According to HSE06, Cu2CdSnTe3S (Cm) has a calculated E_gap of 0.73 eV.
According to r2SCAN+rVV10 with the gap of HSE06, with independent particles, NaSiB6 (Cmce) has a largest principal static electronic refractive index n(0) of 2.73 and an oscillator energy in the single-oscillator model of refractive index dispersion of 6.7 eV.
At the r2SCAN+rVV10 level, PbSiF6 (P4_2/mcm) shows a formation energy from the elements of -3.16 eV per atom.
At the r²SCAN level, the (10-17) HfTi2Nb6Mo surface (R-3m) shows a work function φ of 4.22 eV.
At the HSE06+D3 level, LaIrSe2S (Pnma) shows a calculated direct band gap of 1.43 eV, a calculated E_g (with SOC) of 1.33 eV, a density of 8.54 g/cm^3 and a formation energy with respect to competing phases of -10 meV atom⁻¹.
At the r²SCAN level, the (107) Sr6CaBi2F10 surface (I4/mmm) shows a work function φ of 2.38 eV.
At the r²SCAN level, Mg6Pd3Sn (P4/mmm) shows a r2SCAN resistivity of a square wire of width 8 nm at 300 K of 17.2 μΩ-cm.
According to the bands' velocities (r2SCAN, with PBEsol's spin-orbit correction), Li2Lu2Y4N7 (R-3m) (spin-orbit: if heavy) has a r2SCAN plasma energy including any spin-orbit correction of 1.73 eV.
According to r²SCAN, MgSc7N8 (Fm-3m) has a formation energy from the elements of -1.94 eV per atom.
According to r²SCAN, NiP2 (Pnnm) has a r2SCAN resistivity of a square wire of width 8 nm at 300 K of 46.3 μΩ-cm.
According to r²SCAN, Ho6Ni2Ga (Immm) has a modulus of rigidity of 26 GPa and an E of 70 GPa.
At the r2SCAN+rVV10 level, K3V5O14 (P-1) shows a volume of 15.5 Å³ per atom. In the lab, K3V5O14 (P31m) shows a volume of 14.72 Å³/atom (100 K, diffraction).
At the r²SCAN level, Re4FeOs3 (P-6m2) shows a modulus of rigidity of 198 GPa and an E of 505 GPa.
At the r²SCAN level, MnSe (P6_3mc) shows a largest local moment of 4.26 Bohr magnetons, a μ_0M_s of 0.00 T and an energetic preference for ferromagnetism over the lowest-lying alternative ordering of -122 meV per magnetic atom.
According to Boltzmann equation in PET-MAD, on a structure that the potential relaxed and DFT didn't, rocksaline MgWN2 (temperature: 300) has a mean LTC at 300 K (phonon Boltzmann equation, machine-learned force field) of 67.97 W/m-K, a BTE-calculated κ_latt in the direction of easiest heat flow at 300 K (ML interatomic potential) of 85.10 W/m-K, a smallest eigenvalue of κ_lat (ML potential, phonon BTE, T = 300 K) of 33.71 W/m-K, a κ_L,max/κ_L,min at 300 K (MLIP, BTE) of 2.52, an isotropic average of κ_l at 300 K in the absence of isotopic disorder (MLFF-based Boltzmann transport calculation) of 77.61 W/m-K and a mode-averaged relative phonon linewidth ⟨Γ/ω⟩ (MLFF + BTE, 300 K) of 0.41 %.
According to r2SCAN+rVV10, ZrSiSe (P4/nmm) has a modulus of rigidity of 73 GPa and an E of 179 GPa.
According to r2SCAN+U, NaAg3Bi2Ni4V6O24 (I2_12_12_1) has a density of 5.80 g/cm^3 and a formation energy with respect to competing phases of 16 meV atom⁻¹.
At the r²SCAN level, Sr4Re6O19 (P-3m1) shows a formation energy from the elements of -2.12 eV per atom.
According to Boltzmann transport with scattering in proportion to the density of states (r2SCAN's bands fitted to HSE06's, with spin-orbit coupling), P4Se3 (P2_1/m) has a thermopower at 600 K for electron doping of 10²¹ cm⁻³ in the DOS scattering model of -59 μV/K and a thermoelectric power for 10²¹ holes/cm³ at 600 K assuming a relaxation time inversely proportional to the density of states of 110 μV/K.
According to r²SCAN, Fe8Co3Au (P4/mmm) has a magnetic moment of 2.33 Bohr magnetons per atom.
At the phonons at Γ and the response to a field (r2SCAN) level, Li2HgGeTe4 (I-42m) (temperature: 600, bands: hse06, carriers: electrons, doping: 19) shows an ε_s (AMSET input) of 13.0 and an effective polar phonon frequency in energy units of 12 meV.
According to HSE06, ordered ZnTe0.5S0.5 (I-42d) has a formation energy from the elements of -0.76 eV per atom.
According to r2SCAN, of the electrons alone, at long wavelengths, InS (P6_3mc) has a refractive index n of 2.503 and a linear birefringence of 0.094.
At the r2SCAN+U level, MnFe2TiO6 (R3) shows a calculated Kane energy E_P of the lowest direct interband transition of 0.09 eV, a calculated optical absorption edge minus bandgap of 0.33 eV, a birefringence at a wavelength of 589 nm of 0.237 and an index of refraction n for 589 nm light of 3.03.